With M08-SO, we obtain for palmierite-type Ba3Nb2O8 (external pressure of 3 GPa) a computed direct band gap of 8.374 eV.
With RPA@r2SCAN, we obtain for Br1 Co1 Te1 in P3m1, no. 156 an E_f of -0.36 eV atom⁻¹.
With OFR2, we obtain for Ir1 La8 Ru1 Zn6 in Cmmm, no. 65 (external pressure of 2 GPa) a density of electronic states g(E) within roughly 0.4 eV on either side of the Fermi level of 0.762 states/eV per atom.
Calculations on BaMg6Ag4 in P-6m2 with PBEsol yield a density of electronic states g(E) within roughly 0.4 eV on either side of the Fermi level of 0.543 states/eV per atom.
With r²SCAN, we obtain for In2Sc3AlN6 in Pm a computed direct band gap of 1.939 eV.
With SevenNet-0 (machine-learned potential), we obtain for As1 Sc4 Se3 in I4/mmm, no. 139 a K0 of 75 GPa.
With HISS, we obtain for Y2Zn2Cu in C2/m a computed band gap of 0.00 eV.
With DD-r2SCANH, we obtain for CaB4O7 in Cmcm (+3.6% biaxial strain in the (001) plane) a computed band gap of 10.09 eV.
With WC, we obtain for MgCu2-type ZrFe2 a density of electronic states g(E) within roughly 0.2 eV on either side of the Fermi level of 0.935 states/eV per atom, a spin polarisation near the Fermi level of -16.39 % and a largest atomic spin magnetic moment of 1.687 Bohr magnetons. Experimentally, it has an ordered moment of 1.56 μB (MgCu2 type, for Fe).
Calculations on La3 Sb2 Te1 in P-3m1, no. 164 with HSE06 yield an E_f of -1.66 eV atom⁻¹.
With rVV10, we obtain for C22H12N2O2S in P-1 (at 1 GPa) an a of 6.900 Å, a length of lattice vector b of 10.35 Å, a c-axis length of 10.48 Å, a D_calc of 1.678 g/cm³, an average nearest-neighbor distance of 1.206 Å and a smallest first-neighbour distance of oxygen of 1.457 Å. Experimentally, C22H12N2O2S (P-1) has a = 7.175, b = 10.612, c = 10.682 Å (173.1 K, X-ray diffraction, on the paper's own axes).
With HSE06, we obtain for Al2 Cu1 I1 S3 in Cm, no. 8 (+1.5% uniaxial deformation along [100]) a computed band gap of 2.80 eV.
Calculations on Au3 Ge1 in Pm-3m, no. 221 with PBEsol yield a polycrystalline P-wave velocity of 3.061 km s⁻¹, a transverse elastic wave velocity in the polycrystal of 0.739 km s⁻¹ and a θD from elastic constants of 97.06 K.
Calculations on Co3 V1 in P63/mmc, no. 194 (biaxially strained by +3% in the (0001) plane) with r²SCAN yield an atomic volume of 11.0 Å³/atom. In the lab, unstrained Co3 V1 (P6/mmm) shows a volume of 11.21 Å³/atom (diffraction).
Calculations on Cu4 In1 Zn1 in F-43m, no. 216 (constrained to the MgCu4In lattice) with LDA yield a density of electronic states g(E) within roughly 0.2 eV on either side of the Fermi level of 0.422 states/eV per atom.
With rMS-RPBEl, we obtain for Co1 Zn1 Zr2 in P4/mmm, no. 123 (constrained to the Ti2CoZn lattice) a density of electronic states g(E) within roughly 0.2 eV on either side of the Fermi level of 0.717 states/eV per atom and an average Fermi velocity of 3.375 10⁵ m/s.
With PET-OMat-S+D3(BJ) (machine-learned potential), we obtain for As2 Ge1 Mg2 P2 Si1 in C2, no. 5 (ordered, space group C2, 50% unlike pairs) an atomic volume of 22.4 Å³/atom.
With optB86b-vdW, we obtain for CdHgZn2Te4 in Cm (remark: doubtful: the gap is so narrow that the bands may be inverted) an orientationally averaged effective hole mass (harmonic average) of 0.076 m_0.
With PBEsol, we obtain for ZnS in P63/mmc an energy difference ΔE with respect to the wurtzite phase of 291.7 meV/atom.
Calculations on Te8 W5 in C2/m, no. 12 (-1.5% uniaxial deformation along [001]) with r²SCAN yield a density of electronic states g(E) within roughly 0.4 eV on either side of the Fermi level of 0.503 states/eV per atom, a ΔE vs. the undeformed cell of 2.100 meV/atom and a tension-positive uniaxial stress of -1.906 GPa.
With MACE-MPA-0 (machine-learned potential), we obtain for AgBaOH in P4/nmm a lowest zone-center optical phonon frequency (negative if imaginary) of -198.9 1/cm.
Calculations on C3 Nb2 Ta2 Ti2 in C2/m, no. 12 (+1.5% strain along [100], no Poisson relaxation) with r²SCAN yield an average nearest-neighbor distance of 2.156 Å, a smallest first-neighbour distance of carbon of 2.149 Å and a maximum first-shell bond length around carbon of 2.213 Å.
With PET-OMat-S (machine-learned potential), we obtain for Cu9 Ni1 Pt2 in Cmmm, no. 65 (biaxially strained by +4.5% in the (001) plane) a ΔE vs. the undeformed cell of 15.24 meV/atom and an average in-plane stress (tensile positive) of 3.566 GPa.
With MACE-MPA-0 (machine-learned potential), we obtain for Co2 Pd3 Pt3 in Fmmm, no. 69 (remark: not the ground state) a G_VRH of 83.44 GPa, an aggregate Young's modulus Y (VRH) of 219.9 GPa, a Γ-point frequency of the computational cell's topmost phonon branch of 235.0 1/cm, a νH of 0.318, a polycrystalline P-wave velocity of 4.633 km s⁻¹ and a transverse elastic wave velocity in the polycrystal of 2.396 km s⁻¹.
Calculations on Al4 Cu1 Ir2 in R-3m, no. 166 (biaxially strained by +0.5% in the (0001) plane) with rMS-RPBEl yield a density of electronic states g(E) within roughly 0.2 eV on either side of the Fermi level of 0.249 states/eV per atom.
Calculations on Cd1 Pb1 S1 Se1 in Cm, no. 8 (constrained to the PbHgSSe lattice) with HSE06 yield a computed band gap of 1.21 eV.
Calculations on Ag3Zn2F7 in I4/mmm (at 4 GPa) with PBEsol yield a me* of 0.39 m_0.
With HSE06, we obtain for Ru1 Sc1 Sn5 in P4/mmm, no. 123 a computed band gap of 0.00 eV.
Calculations on Bi6 O12 Te1 in R-3, no. 148 with r²SCAN yield a C13 of 52.45 GPa, a C33 of 212.1 GPa, a C44 of 25.19 GPa, a νH of 0.348, a polycrystalline P-wave velocity of 3.590 km s⁻¹ and a transverse elastic wave velocity in the polycrystal of 1.733 km s⁻¹.
Calculations on Hg1 K2 Si1 Te4 in I-42m, no. 121 (+0.75% uniaxial deformation along [001]) with HSE06 yield a mean lateral strain ε_lat of -0.125 %.
Calculations on Ba2 Bi1 Li2 Sb1 in P-6m2, no. 187 with PET-MAD-S 1.6 (machine-learned potential) (remark: without LO-TO splitting) yield a highest Γ-point phonon frequency of 317 1/cm.
Calculations on Al2 Ir1 Mg4 Pt1 in P-6m2, no. 187 with PET-OMAD-S (machine-learned potential) yield an atomic volume of 17.4 Å³/atom.